Calculated properties

At the evGW0@PBEsol level, KAlTe2 (#84) shows a calculated VBM–CBM gap of 3.63 eV. At the DFT-LDA level, C4O2Se4 (#14) shows a calculated VBM–CBM gap of 2.20 eV. When PtS2 (P-3m1) is measured, the band gap is 0.7 eV (powder, quoted from Hulliger). At the DFT-LDA level, PtS2 (#166) shows a calculated VBM–CBM gap of 1.06 eV. At the HSE12 level, ordered PtGeTe0.5Se0.5 (#4) shows a calculated VBM–CBM gap of 0.67 eV. At the HSE level, Mn2Ni3Au3 (#47) shows a calculated VBM–CBM gap of 0.00 eV. At the HSE level, AuPb4P2 (C2/m) shows a calculated VBM–CBM gap of 0.00 eV. At the r²SCAN level, alpha-Hg2MoO4 (C2/c) shows a calculated VBM–CBM gap of 1.97 eV. According to rVV10, GeI3F (#62) (at 4.5 GPa) has a calculated VBM–CBM gap of 1.11 eV. According to GGA-PBEsol, MoPt4 (#87) (+2.4% biaxial strain in the (001) plane) has a calculated VBM–CBM gap of 0.00 eV. At the GW (G₀W₀@r²SCAN) level, Y3AsS3 (#8) (on the lattice of In3AsS3) shows a calculated VBM–CBM gap of 2.59 eV. According to DFT-LDA, CB4Cl6O (#160) (+4.5% shear strain between [11-20] and [0001]) has a calculated VBM–CBM gap of 3.78 eV. According to HSE, FeRh2S4 (#2) (+1% uniaxial strain along [001]) has a calculated VBM–CBM gap of 0.00 eV. At the SCAN level, Cr2Hf2C3 (#160) shows a calculated VBM–CBM gap of 0.00 eV. According to GGA-PBEsol, NbMnAl (P63/mmc) (no spin) has a calculated VBM–CBM gap of 0.00 eV. According to HSE06+D3, C2H9N4O4As (Cc) (on the lattice of C2H9N4O4P) has a calculated VBM–CBM gap of 6.50 eV. According to vdW-DF-C09, Ni4AuIn (C2/m) has a calculated VBM–CBM gap of 0.00 eV. At the r²SCAN+SOC level, ordered Zr1.5Ti0.5NbGe2 (#38) shows a calculated VBM–CBM gap of 0.00 eV. According to GGA-PBEsol, Cs4Li3AgTi2Te8 (C2) (+2% biaxial strain in the (001) plane) has a calculated VBM–CBM gap of 1.20 eV. Measurements on unstrained Mo5Ge3 (I4/mcm) find a band gap of 0 eV (metallic, no gap). According to HSE, Mo5Ge3 (#140) (+1.5% shear strain between [100] and [001]) has a calculated VBM–CBM gap of 0.00 eV. According to SG4, Y3Sb2Se (#71) has a calculated VBM–CBM gap of 0.00 eV. At the HSE level, ordered Sc2Ni3Si0.5Ge0.5 (#164) (+1.6% uniaxial strain along [11-20]) shows a calculated VBM–CBM gap of 0.00 eV. At the QSGW level, SrPb2Te3 (#71) shows a calculated VBM–CBM gap of 1.93 eV. At the HSE level, AlB2N2P (P3m1) (at 6 GPa) shows a calculated VBM–CBM gap of 0.84 eV. At the EV93 level, V2WO8 (#1) (P1 order with 30% unlike pairs) shows a calculated VBM–CBM gap of 1.22 eV. According to GGA-PBEsol, Pd2CuGa (#123) (-1.6% biaxial strain in the (001) plane) has a calculated VBM–CBM gap of 0.00 eV. In the lab, unstrained V3Au (A15, Pm-3n) shows a band gap of 0 eV (a metal, no gap). According to HSE, A15 V3Au (#223) (+1.5% biaxial strain in the (111) plane, other dimensions held) has a calculated VBM–CBM gap of 0.00 eV. According to WC, MoRu5 (#65) (+2% biaxial strain in the (001) plane) has a calculated VBM–CBM gap of 0.00 eV. In experiments on SnO2 (rutile, P42/mnm), the band gap is 3.8 eV (powder, UV-vis-NIR diffuse reflectance). According to HSE, SnO2 (#61) has a calculated VBM–CBM gap of 3.02 eV. According to TASK, C10H8Br2Cl2N2Pd (P-1) has a calculated VBM–CBM gap of 2.90 eV. At the GGA-PBEsol level, NaLi2MoO4 (I-4) shows a calculated VBM–CBM gap of 0.30 eV. According to HSE, Ag3NbSeTe3 (#160) (Cm order with 50% unlike pairs) has a calculated VBM–CBM gap of 1.71 eV. According to r²SCAN, Fe3NiS6 (#148) (remark: doubtful) has a calculated VBM–CBM gap of 0.00 eV.